Computed values

DFT (LDA) run on Ca3La2 in R-3m, rhombohedral finished: density of electronic states g(E) within roughly 0.4 eV on either side of the Fermi level = 1.457 states/eV per atom
GAM run on SrNiZnGe2 in F222, orthorhombic finished: cell volume per atom = 19.6 A^3/atom
DFT-r2SCAN run on Ti3NbC2N2 in R3m, S substituting for C (next to 6 Ti), 1 in 8 finished: substitution energy E_sub = 0.17 eV
evGW@r2SCAN run on B-V2O5 finished: calculated max. energy gap near E_F = 3.098 eV, calculated occupied-unoccupied gap = 3.098 eV; vs observed: V2O5 (orthorhombic alpha-V2O5, Pmmn): optical gap 2.47 eV (powder, UV-Vis absorption)
revTPSS run on CsFeS2O8 in P-3, N substituting for O (2-fold site), 12.5% N (remark: not the ground state) finished: net spin magnetisation per cell = 4 μB, largest on-site spin moment = 3.333 μB
DFT-r2SCAN run on Zr3W3Al2C4 in P-3m1, trigonal, neutral aluminum vacancy (V_Al), 48 atoms per supercell finished: density of electronic states g(E) within roughly 0.4 eV on either side of the Fermi level = 0.380 states/eV per atom
DFT-HSE06 run on Sr2Cu4GeAs3 in P-4m2, tetragonal, neutral nitrogen in an interstitial position (N_i), 30-atom supercell, referenced to the pure elements (remark: doubtful: it includes the strain energy of another functional's geometry) finished: formation energy E_f = 1.45 eV
DFT-r2SCAN run on Co2AuTe4 in I41/amd, Br substituting for Te, 1 in 16 finished: lattice constant a = 7.725 Å, lattice parameter c = 10.91 Å, average bond length at the dopant site (4 nearest neighbors) = 2.658 Å, ΔV_atom/V_atom = 0.210 %
GW (G0W0 from r2SCAN) run on Ga3AlP2Sb2 in Pm, monoclinic finished: calculated max. energy gap near E_F = 0.524 eV, calculated occupied-unoccupied gap = 0.524 eV
DFT-r2SCAN run on Mg2Cd2ZnTe5 in Cm, monoclinic, arsenic on the tellurium site (As_Te) (site 1 of 5), 1 of 15 replaced finished: lattice constant a = 7.827 Å, lattice parameter b = 4.523 Å, lattice parameter c = 18.71 Å, average bond length at the dopant site (4 nearest neighbors) = 2.560 Å, ΔV_atom/V_atom = -1.696 %
DFT-r2SCAN run on Cd2HgSSe2 in P3m1 finished: cell volume per atom = 27.9 A^3/atom
DFT-PBEsol run on Sc5PS4 in Immm, orthorhombic finished: bulk modulus K = 108 GPa
DFT-r2SCAN run on LaRhSi2(010) slab in P21/m, monoclinic, 8.2-Å-thick slab finished: density of electronic states g(E) within roughly 0.2 eV on either side of the Fermi level = 0.561 states/eV per atom
HSEsol run on TiAu2Zn2(010) slab in Cmcm, orthorhombic, 8.6-Å-thick slab finished: calculated energy gap = 0.00 eV
DFT-PBEsol run on Sr2IrGe in Amm2, orthorhombic, neutral strontium vacancy (V_Sr) (next to 4 Ge and 3 Ir), 32-atom supercell, referenced to the pure elements finished: formation energy E_f = 2.21 eV
HISS run on ScCuOS(100) slab in P4/nmm, tetragonal, 3.6-Å-thick slab finished: electron affinity χ = 2.72 eV
DFT-r2SCAN run on AgAl7(11-20) slab in R-3m, rhombohedral, 4.3-Å-thick slab finished: vacuum work function = 4.26 eV
DFT-r2SCAN run on BaAg2Zn2 in I4/mmm, (100) surface, 7.1 Å film finished: surface energy = 0.69 J/m²
DFT-HSE06 run on MgZnGe3O8 in Cm, monoclinic finished: calculated max. energy gap near E_F = 4.814 eV, calculated occupied-unoccupied gap = 4.814 eV
DFT-PBEsol run on Cs2AcLaS4 in P2/m, monoclinic, neutral lanthanum on the actinium site (La_Ac), 32-atom supercell, referenced to the pure elements finished: formation energy E_f = -0.06 eV
DFT-r2SCAN run on HfTi4Al2C3 in R3m, rhombohedral, tin on the aluminum site (Sn_Al) (next to 6 Al, 3 Hf and 3 Ti), 1 of 8 replaced finished: lattice constant a = 3.117 Å, lattice parameter c = 49.05 Å, average bond length at the dopant site (12 nearest neighbors) = 3.045 Å, ΔV_atom/V_atom = 0.588 %
HISS run on HfTe2 in P63mc (remark: doubtful) finished: density of electronic states g(E) within roughly 0.4 eV on either side of the Fermi level = 0.086 states/eV per atom
BLYP run on CaLaPt2Ni6B2 in P6/mmm, hexagonal, neutral lanthanum on the platinum site (La_Pt), 36 atoms per supercell finished: density of electronic states g(E) within roughly 0.4 eV on either side of the Fermi level = 0.403 states/eV per atom
DFT-PBEsol run on ZrFeCoGa in F-43m, cubic, neutral cobalt on the zirconium site (Co_Zr), 32 atoms per supercell finished: mean outward relaxation of the nearest neighbours around the defect = -0.122 Å, max. displacement of host atoms = 0.174 Å